Simulation summary

Crystal; Space group; Case; Theory; Remark; Ionization energy [eV]; experimental value
AlN; -; thin (10-10)-oriented layer, approximately 14 Å thick, with Ga on the outermost Al sites; PBE; -; 5.9; -
SbVO4; I-4m2; (100) surface, 3.9 Å film; r2SCAN; -; 7.0; -
ordered chalcopyrite ZnSnP2 (110); -; 4.0 Å thick; PBE0@PBE; -; 6.2; ZnSnP2 (I-42d): ionisation energy = 5.2 eV
zinc-blende CuCl (110); -; 5.8 Å thick; PBE+D3(BJ); doubtful: the cells may differ in a second way, such as a distortion that only some of them made, so their differences needn't come from the stated change; 5.4; -
zinc-blende InP; F-43m; (110) surface, 6.2 Å film; LDA; -; 5.4; ionisation energy = 5.85 eV ((110) face, photoemission)
Sn2GeSi; R3m; (11-20) surface, 8.6 Å film, hydrogen-capped; HSEsol; -; 4.9; -
tungstenite (WS2); P63/mmc, #194; 2D sheet, 2 ML; rev-vdW-DF2; -; 5.6; WS2 (R3m): ionisation energy = 5.74 eV (film, 1 layer)
WMoO6; Pmn21; sheet, 2 layers; LDA; -; 9.0; -
CrSiTe3; R-3, #148; 2D sheet, 1-layer slab; LDA; -; 5.2; -
Ge (001); -; 7.1 Å thick hydrogen-passivated film; PBEsol; -; 4.9; -
ordered In0.5Ga0.5Se; -; substitutional lead on the indium site (PbIn) in a sheet, on 1 of 9 sublattice sites; HSE06; doubtful; 4.9; -
Ga2AlP2As (010); Cm, #8; 5.9 Å thick; PBE0@PBE; -; 6.2; -
In2GaAl2P5; R3m; (11-20) surface, 8.0 Å film; LAK; -; 5.9; -
ordered TiS1.5Se0.5; Cm, #8; 2D sheet, 2 ML; PBE+D3(BJ); doubtful; 6.1; -
ordered In0.5Ga0.5Te0.5Se0.5; -; 2D sheet; r2SCAN; doubtful; 5.7; -
InAlNSb (11-20); R3m, #160; 3.9 Å thick; PBE; -; 5.2; -